We ran RPBE on HfTaSi4 [F222] and found that its average volume per atom is 16 Å³/atom.
When In5GaN6 [Cm] ([001] axis strained uniaxially by +0.8%) is calculated with MACE-MPA-0 (machine-learned potential), the average volume per atom is 15 Å³/atom.
We ran PET-OMat-S (machine-learned potential) on Cs3LuI3Br3 [R3m] (at a pressure of 1 GPa) and found that its average volume per atom is 48 Å³/atom.
We ran DFT (PBE) on Li2HfCoP2 [P-4m2] and found that its average volume per atom is 16 Å³/atom.
When PtPdGeSi [Pm] ([100] axis strained uniaxially by +0.8%) is calculated with PET-OMat-S (machine-learned potential), the average volume per atom is 16 Å³/atom.
When LuScO3 [P2/m] is calculated with SevenNet-0 (machine-learned potential), the average volume per atom is 12 Å³/atom.
We ran r2SCAN meta-GGA on Al2InGa3As6 [P31m] (+1.6% (0001) biaxial strain) and found that its average volume per atom is 24 Å³/atom.
Experiment gives SrSnO3 (Pnma) at ambient pressure a volume of 13.13 Å³/atom (diffraction). We ran r2SCAN meta-GGA on cubic SrSnO3 [Pm-3m] (at 2.5 GPa) and found that its average volume per atom is 13 Å³/atom.